| Compound | Space group | System | experiment | Theory | Remark | Result |
|---|---|---|---|---|---|---|
| NbTaAsP | Imm2 | uniaxially strained by +1.6% along [010] | - | DFT-r2SCAN | - | first-shell Ta bond distance (max.) 2.625 Å; mean ε_trans -0.554 % |
| ZnTe | P6₄22 | - | - | DFT-PBE | - | E − EZB 151.3 meV/atom |
| Ru3Ir | Pmm2 | +1.5% biaxial strain in the (001) plane | - | revTPSS | doubtful | ⟨vF⟩ 5.157 10⁵ m/s |
| Cu₃MgO₄ | Pm | - | - | PET-OMat-S (machine-learned potential) | without LO-TO splitting | highest phonon wavenumber at q = 0 (without LO–TO splitting) 551 cm^-1 |
| Ag5SnPbO6 | P312 | - | - | DFT (LDA) | - | electronic density of states near the Fermi level (within about 0.4 eV) 0.124 states/eV per atom |
| rhombohedral TiBaO₃ | - | - | TiBaO3 (P4mm): Poisson's ratio 0.31 (polycrystal), longitudinal speed of sound 5.5 km/s, transverse speed of sound 3160 m/s, or 3.16 km/s (298 K, poled ceramic, constant D) | PET-OMAD-S (machine-learned potential) | - | single-crystal elastic constant C44 39.81 GPa; Poisson's ratio (Hill) 0.299; polycrystalline P-wave velocity 5.529 km/s; S-wave velocity of the polycrystalline material 2.959 km/s; Debye temperature from elastic constants 420.8 K |
| CsAuAgCl3 | Ama2 | +3.6% biaxial strain in the (001) plane | - | DFT-PBE | - | lattice parameter along the a axis 6.448 Å; b-axis length 14.87 Å; lattice parameter c 9.326 Å; mass density 4.041 g/cm^3; nearest-neighbor distance averaged over all atoms 2.676 Å; shortest Au–X distance (X in the first shell) 2.328 Å |
| cubic BaCl₂ | Fm3̄m | - | volume 32.95 Å³/atom (diffraction) | DFT (LDA) | - | average volume per atom 30 Å³/atom |
| BAlAsSb | P3m1 | - | - | SevenNet-l3i5 (machine-learned potential) | - | formation energy from the elements 0.1 eV/atom |
| V₂ZrH₄ | I4₁/a | - | - | PBE+D2 | - | electronic density of states near the Fermi level (within about 0.4 eV) 0.511 states/eV per atom |
| Pd2CoNiGe2Si2 | Pm | - | - | DFT-PBEsol | - | electronic density of states near the Fermi level (within about 0.2 eV) 0.293 states/eV per atom |
| Al₉VTa₂ | Fmmm | - | - | DFT-r2SCAN | - | electronic density of states near the Fermi level (within about 0.4 eV) 0.179 states/eV per atom |
| ZnPbSSe | R3m | - | - | B3LYP | - | computed electronic band gap 0.8 eV |
| HfS₃ | - | sheet, same cell size and shape as TiS₃ | - | HSEsol | doubtful: the step to a band edge, which was taken from another method's bands, may not hold here | computed Eg^dir 1.095 eV |
| Ta₂O₅ | I4/mmm | - | Ta2O5 (β, orthorhombic): formation enthalpy -2047.3 kJ/mol | DFT (LDA) | - | formation energy from the elements -3.0 eV/atom |
| BaSnZr2O6 | Pmm2 | - | - | RPBE | doubtful: it includes the strain energy of another functional's geometry | formation energy from the elements -2.7 eV/atom |
| Pd₂EuGe₂ | P4/nmm | - | - | PW91 | - | largest local spin magnetic moment μ_spin 6.668 μB |
| VLiF₃ | P6₃/mmc | same cell size and shape as LiTaF₃ | - | DFT-PBEsol | - | nearest-neighbor distance averaged over all atoms 1.848 Å; V-site bond length averaged over the 6 nearest neighbours 2.157 Å |
| ZnAu₂SiH₈ | P3m1 | - | - | r²SCAN+D3(BJ) | - | mass density 5.084 g/cm^3; nearest-neighbor distance averaged over all atoms 1.622 Å; lattice parameter along the a axis 4.270 Å; lattice parameter c 10.25 Å; average distance from the Au site to the atoms in its nearest-neighbour shell 2.083 Å |
| LiPtSb₃ | I4mm | - | - | MACE-MPA-0 (machine-learned potential) | doubtful: it includes the strain energy of another functional's geometry | formation energy from the elements -0.1 eV/atom |
| TaSiC₂ | P3m1 | - | - | DFT-PBE | - | lowest optical phonon frequency at Γ (imaginary shown as negative) 64.08 cm^-1 |
| RuZrSi₂ | P4/mmm | - | - | PET-OMat-S (machine-learned potential) | - | single-crystal elastic constant C44 60.87 GPa; Poisson's ratio (Hill) 0.409 |
| BaMnSb2 | I4/mmm | +3% biaxial strain in the (001) plane, other dimensions held | - | DFT (LDA) | - | net magnetization 0.0 μB per atom |
| dyscrasite (Ag₃Sb) | Pmm2 | uniaxially strained by -1% along [001] | unstrained Ag3Sb (Pmm2): volume 18.69 Å³/atom (diffraction) | r²SCAN+rVV10 | - | average volume per atom 19 Å³/atom |